First-principles data

According to PET-OMat-S (machine-learned potential), orthorhombic N2 Nb1 Ta1 in Imm2 has a lowest q = 0 optical phonon frequency ν_opt (minus sign if imaginary) of 176.6 1/cm.
At the PBE level, Se in Pmc21 (at 4.5 GPa) shows a N(E) within ~0.2 eV of E_F of 0.450 states/eV per atom, a Fermi-surface average of v_F of 12.02 10⁵ m/s and an enthalpy difference with respect to the C2/m structure of 3.55 meV atom⁻¹.
At the PBE+D3 level, zinc-blende boron antimonide shows a mean atomic volume of 17.9 Å3/atom.
As measured, unstrained SiC (P63mc) has a volume of 10.34 Å³/atom (diffraction). According to PET-OMat-S (machine-learned potential), wurtzite silicon carbide (+1.5% isotropic strain within the (0001) plane) has a mean atomic volume of 10.8 Å3/atom.